NbTaS2Te2, freestanding sheet by PBE+rVV10L (remark: doubtful) → vacuum work function 5.1 eV
MnS2 in Pa-3, (001) surface, 11.0 Å film by GGA-PBE → vacuum work function 4.9 eV
D03 GaFe3(110) in Fm-3m, 6.0 Å film by r²SCAN → vacuum work function 4.8 eV
zinc blende boron antimonide(110), 5.5 Å film by HSE03 → vacuum work function 5.2 eV
orthorhombic RuTiO4(010) in Cmmm, 13.3 Å film by GGA-PBE → vacuum work function 5.9 eV
half-Heusler NiHfSi(110), 10.1 Å film by RPBE → vacuum work function 3.9 eV
monoclinic ReMoS4 in Cm, freestanding sheet, 1 layer by PBE+D3(BJ) → vacuum work function 4.5 eV
gray As in R-3m, (11-20) surface, 17.1 Å film by r²SCAN → vacuum work function 4.9 eV [expt.: As (R-3m): work function = 4.79 eV (photoelectric)]
FeB-type hafnium monosilicide(100), 3.4 Å film by LDA (remark: doubtful) → vacuum work function 3.0 eV
ZrRuNiSi2 in I-4m2, (100) surface, 5.8 Å film by GGA-PBE → vacuum work function 4.4 eV
orthorhombic TiHfN(100) in Pmn2_1, 6.2 Å film by GGA-PBEsol → vacuum work function 3.3 eV
tetragonal AlZnMn2(110) in P4/mmm, 5.7 Å film by GGA-PBEsol → vacuum work function 4.4 eV
orthorhombic Ni3Pd(110) in Pmmm, 4.1 Å film by GGA-PBEsol → vacuum work function 5.2 eV
monoclinic PdCoGe2(100) in P2_1, 4.8 Å film by GGA-PBEsol → vacuum work function 4.7 eV
MnP-type NiSi in Pnma, (001) surface, 8.4 Å film by GGA-PBEsol → vacuum work function 4.6 eV [expt.: NiSi (Pnma): work function = 4.82 eV]
WNi in P4/mmm, (110) surface, 5.6 Å film by GGA-PBE → vacuum work function 4.4 eV
hexagonal FeSe (iron selenide) in P6_3mc, (10-10)-oriented surface, 6.8 Å film by GGA-PBE (remark: not the ground state) → vacuum work function 4.6 eV [expt.: FeSe (P4/nmm): work function = 5.05 eV (on the (001) face, by laser photoemission, on a cleaved crystal)]
trigonal VSeTe in P-3m1, freestanding sheet, 1 layer by rev-vdW-DF2 (remark: doubtful) → vacuum work function 5.5 eV
monoclinic VTiTe4 in P2/m, freestanding sheet, 2 layers by r2SCAN+D3(BJ) (remark: doubtful) → vacuum work function 5.1 eV
211 MAX phase AlNb2C(11-20), 6.2 Å film by GGA-PBE → vacuum work function 3.6 eV
Ta2B in Pbcn, (001) surface, 8.4 Å film by GGA-PBE → vacuum work function 3.4 eV
B3N2P in Cm, (010) surface, 5.3 Å film by GGA-PBE → vacuum work function 5.6 eV
tetragonal Ni2FeMn(100) in I-4m2, 5.2 Å film by GGA-PBEsol (remark: not the ground state) → vacuum work function 4.6 eV
Rh (rhodium), thin film exposing the (111) face, about 11 Å thick, with Au for the outermost Rh by GGA-PBEsol → vacuum work function 5.3 eV
SnSSe, F atom occupying a S lattice site in a sheet, 14.3% F by LDA (remark: doubtful) → vacuum work function 5.6 eV
cubic AgSe(110) in F-43m, 19.0 Å film by revPBE+D3(BJ) → vacuum work function 5.8 eV
IrO2 in P42/mnm, (100) surface, 6.8 Å film by LDA → vacuum work function 6.5 eV
tetragonal Al2CuRu(110) in P4/mmm, 4.3 Å film by LDA → vacuum work function 4.8 eV
trigonal Ta2LiS4 in P-3m1, freestanding sheet, 2 layers by LDA → vacuum work function 6.0 eV
tetragonal BiY2O2(101) in I4/mmm, 11.1 Å film by r²SCAN → vacuum work function 2.2 eV
orthorhombic NbTiB2(010) in Amm2, 8.2 Å film by r²SCAN → vacuum work function 3.9 eV
IrTiO4, thin film exposing the (100) face, about 10 Å thick ({110} on the underlying tetragonal axes) by r²SCAN → vacuum work function 6.0 eV